DFT results

Formula, Space group, Case, experiment, Theory, Remark, Compression modulus [GPa]
rhombohedral La2GeI2, "R-3m, #166", -, -, rev-vdW-DF2, -, 24
SnSi3O8, Immm, -, -, DFT (PBEsol), -, 255
trigonal ordered Mg0.75Hg0.25S, "P3m1, #156", -, -, PET-OMat-S (machine-learned potential), -, 54
monoclinic TaSbO5, "Pm, #6", -, -, MACE-MPA-0 (machine-learned potential), doubtful, 183
CuPt-ordered InGaSb2, R3m, -, -, DFT (PBEsol), -, 46
monoclinic Y2MgZrO6, "P2_1/c, #14", -, -, MACE-MPA-0+D3(BJ) (machine-learned potential), -, 165
orthorhombic ordered Si0.5Ge0.5O2, "Cmmm, #65", -, -, DFT (PBE), doubtful, 237
trigonal ordered Mg0.5Zn0.5O, "P3m1, #156", -, -, MACE-MPA-0+D3(BJ) (machine-learned potential), -, 135
Sn2CGe, P3m1, -, -, MACE-MPA-0 (machine-learned potential), -, 69
tetragonal Zr2PtCu, "P4/mmm, #123", -, -, PET-OMat-S (machine-learned potential), -, 137
rhombohedral ordered AgTa0.5Nb0.5O3, "R3, #146", -, -, MACE-MPA-0 (machine-learned potential), -, 124
tetragonal HfNbC2, "P4/mmm, #123", -, -, DFT (PBEsol), -, 288
perovskite-type Sc3BIn, -, -, -, PET-OMAD-S (machine-learned potential), -, 75
orthorhombic Ag12Sn3Sb, "Pmm2, #25", -, -, PET-OMat-S (machine-learned potential), -, 74
orthorhombic Zr3GeO8, "Pmmm, #47", -, -, DFT (PBE), -, 192
monoclinic MnSb4, "C2/m, #12", -, -, PET-OMat-S (machine-learned potential), -, 37
geikielite (MgTiO3), R-3, -, "bulk modulus 161 GPa (single crystal, high-pressure single-crystal X-ray diffraction)", PET-OMat-S (machine-learned potential), -, 159
trigonal ordered AlSe0.75S0.25, "P3m1, #156", -, -, SevenNet-l3i5+D3(BJ) (machine-learned potential), -, 31
rhombohedral ordered InGa0.5Al0.5O3, "R3, #146", -, -, DFT (PBEsol), -, 195
L12-ordered AuNi3, -, -, -, DFT (PBE), -, 177
vacancy-ordered double perovskite Rb2PtBr6, Fm-3m, -, -, DFT (PBEsol), -, 13
beta-mercury sulfide, -, -, HgS (phase not stated): bulk modulus 68.6 GPa, DFT (PBEsol), -, 60
WP, P-6m2, -, -, DFT (PBE), -, 242
cubic niobium carbide, -, -, bulk modulus 311 GPa (NaCl type), r2SCAN meta-GGA, -, 312
hexagonal LiTlIn2C2, "P-6m2, #187", -, -, PET-MAD-S 1.6 (machine-learned potential), -, 33
hexagonal HfTiWC, "P-6m2, #187", -, -, MACE-MPA-0 (machine-learned potential), -, 181
rhombohedral bismuth ferrite (BiFeO3), "R3c, #161", at 5 GPa, "BiFeO3 (R3c) at ambient pressure: bulk modulus 100 GPa (powder, synchrotron XRD in a diamond anvil cell at room temperature)", r²SCAN+rVV10, -, 155
orthorhombic Ga6P2AsSb3, "Pmm2, #25", on the lattice of In6P2AsSb3, -, PET-OMAD-S (machine-learned potential), -, 19
cubic perovskite SrNbO3, Pm-3m, -, -, r2SCAN meta-GGA, -, 190
Sc, Fm-3m, -, "Sc (hcp, P63/mmc): bulk modulus 58.4 GPa (298 K)", DFT (PBE), -, 51
trigonal Zn3STe2, "P3m1, #156", -, -, DFT (PBE), -, 49
cubic Al3Ag, "Pm-3m, #221", -, -, EAM (force field), -, 96